Computed values

1. MnSO4 (space group Cmcm): revPBE calculated band gap 2.65 eV
2. Cr1 F3 (space group R-3c, #167): revPBE lattice constant a 5.236 Å, lattice constant c 13.400 Å [measured: a = 4.98, c = 13.22 Å (trigonal)]
3. β-Ag2Te (space group P21/c): r2SCAN+D4 formation energy -0.09 eV per atom [measured: formation enthalpy -37.2 kJ/mol (298 K)]
4. chalcopyrite CuGaSe2 (space group I-42d, #122): vdW-DF3-opt2 lattice constant a 5.633 Å, lattice constant c 11.178 Å [measured: a = 5.618 Å]
5. permingeatite (Cu3SbSe4): r2SCANh bulk modulus 66 GPa
6. M-fergusonite SmNbO4: r2SCAN0 (remark: 4f levels left out) calculated band gap 6.39 eV [measured: band gap 4.95 eV (monoclinic fergusonite, powder, UV-vis diffuse reflectance)]
7. Bi12SiO20 (space group I23): RPBE lattice constant a 10.454 Å [measured: a = 10.1 Å (cubic, single crystal)]
8. α-quartz GeO2 (space group P3121, #152): r2SCAN0 calculated band gap 6.87 eV [measured: band gap 6.6 eV (hexagonal, quartz type)]
9. CsCl-type TlBr: r2SCANh Debye temperature 124 K [measured: Debye temperature 116 K (cubic, single crystal)]
10. Rh3 Th1 (space group Pm-3m, #221): revPBE lattice constant a 4.146 Å [measured: a = 4.11 Å (AuCu3 type, polycrystal, 298 K, about 2% off stoichiometry, Rh-poor, X-ray powder diffraction)]
11. ThOTe (space group P4/nmm): HSEsol formation energy -2.87 eV per atom
12. Cs1 Ho1 Te3 Zn1 (space group Cmcm, #63): r2SCAN+rVV10 volume 35.2 Å³ per atom [measured: volume 35.31 Å³/atom (153 K, diffraction)]
13. Cu1 Nb3 O8 (space group P21/c, #14), on the r2SCAN structure: B3LYP calculated band gap 2.14 eV [measured: band gap 1.3 eV (300 K)]
14. bismuthinite (Bi2S3): HSEsol isotropic shear modulus 19.3 GPa, isotropic Young's modulus 48.6 GPa, isotropic Poisson's ratio 0.259, elastic constant C11 37.8 GPa, elastic constant C12 19.6 GPa, elastic constant C13 15.8 GPa [measured: Young's modulus 41.5 GPa]
15. vaesite (NiS2): r2SCANh (remark: in its own antiferromagnetic order) net magnetic moment 0.00 μB per atom
16. ω-WB2: PBE0 bulk modulus 350 GPa [measured: bulk modulus 349 GPa (powder, ultrasonic)]
17. Ruddlesden-Popper Ba3Zr2S7 (space group P42/mnm, #136): DFT-PBE formation energy -1.91 eV per atom
18. B2 MgAg: vdW-DF2 bulk modulus 54 GPa [measured: bulk modulus 65.5 GPa (beta', single crystal, 300 K, from single-crystal elastic constants)]
19. C1 Mg1 Ni3 (space group Pm-3m, #221): DFT (r2SCAN) lattice constant a 3.782 Å [measured: a = 3.806 Å (cubic antiperovskite, powder)]
20. Hf5 Sn3 (space group P63/mcm, #193): HSEsol volume 21.3 Å³ per atom [measured: volume 22.19 Å³/atom (diffraction)]
21. layered perovskite Nd2Ti2O7: DFT (LDA) electronic permittivity 5.65
22. Ni1 O6 Ta2 (space group P42/mnm, #136): BLYP longitudinal speed of sound 5.91 km/s, transverse speed of sound 3.22 km/s, Debye temperature 460 K
23. γ-CuI (space group F-43m): DFT-PBE bulk modulus 39 GPa [measured: bulk modulus 35.5 GPa]
24. zinc-blende InSb (space group F-43m, #216), on the r2SCAN+rVV10 structure: HSE06 with spin-orbit coupling calculated band gap 0.10 eV [measured: band gap 0.16 eV]